Ca4In2Te5 in R-3m by HSE06, on r2SCAN's cells -> HSE06 gap's slope with pressure -229.2 meV per GPa
Cu2SrO3 in No. 65, species: O2 by DFT (r2SCAN) -> energy to give off O2 3.03 eV per molecule, mass that the first step gives off as O2 3.0 %
NaLaTi2O6 in R32 by DD-r2SCANH with spin-orbit coupling -> calculated band gap 3.99 eV
LaBO3 in P212121 by DFT (PBE) -> formation energy -3.01 eV/atom
LiNa5O3 in No. 38 by DFT (PBE) -> calculated least direct gap 2.09 eV
Ac3BiFe4O12 in Pm by r2SCAN+U -> formation energy -2.51 eV/atom
Mn2ZnAl2P4 in P3m1 by r2SCAN+rVV10 -> calculated least direct gap 0.61 eV
Rb2NiF6 in Fm-3m by r2SCAN+U -> volume 16.5 Å³/atom; vs measured: volume = 16.83 Å³/atom (diffraction)
filled skutterudite Fe4PrP12 by DFT (PBE) -> formation energy -0.62 eV/atom
YLaO3 in No. 148 by DFT (r2SCAN) -> volume 16.1 Å³/atom
LuPO4 in No. 88 by DFT (r2SCAN) -> density 7.18 g/cm³, energy above competing phases 78 meV/atom, cohesive energy 6.36 eV/atom; vs measured: LuPO4 (I41/amd): density = 6.53 g/cm³
Y2PdSb2 in P63mc by r2SCAN+rVV10 -> net magnetic moment 0.00 μB/atom
NaSbTe2 in R-3m by DFT (r2SCAN) -> formation energy -0.54 eV/atom
Ir4Mn in No. 87 by DFT (r2SCAN) -> volume 14.0 Å³/atom
PbFCl-type YOCl by hybrid DFT (HSE06) -> calculated least direct gap 6.49 eV
HgLa2Na2O5 in No. 166 by DFT (r2SCAN) -> volume 17.3 Å³/atom
MnVGe2 in No. 4 by DFT (r2SCAN) -> bulk modulus 106 GPa
NiCsI3 in No. 221, transition: Néel by r2SCAN+U fit to orders -> Curie-Weiss temperature by the fit to orders -783 K, magnon bandwidth by the fit to orders 135 meV, magnon speed by the fit to orders 65.1 km/s; vs measured: NiCsI3 (P63/mmc): Curie-Weiss temperature = -250 K (Curie-Weiss fit above 190 K, magnetic susceptibility)
MnLaO3 in No. 62 by PBE+U -> density 6.27 g/cm³; vs measured: density = 6.57 g/cm³ (orthorhombic perovskite, 0.02% Mn4+, from lattice constants)
Gd3O4F in No. 166 by DFT (r2SCAN) -> net magnetic moment 0.00 μB/atom
CrCe2N3 in No. 71 by DFT (r2SCAN) -> largest atomic moment 2.08 μB, magnetisation 0.00 T, size of the spin polarisation at Fermi level 0.0 %, lead of parallel spins over the best other order -222 meV per magnetic atom
Na4SiSe4 in No. 218 by r2SCANh -> calculated least direct gap 3.69 eV, calculated band gap with spin-orbit coupling 3.65 eV, density 3.27 g/cm³, energy above competing phases -21 meV/atom
VCuRb2S4 in No. 70 by DFT (r2SCAN) -> net magnetic moment 0.00 μB/atom
La2Ag2Cs2BrCl9 in No. 5 by DFT (r2SCAN) -> formation energy -2.08 eV/atom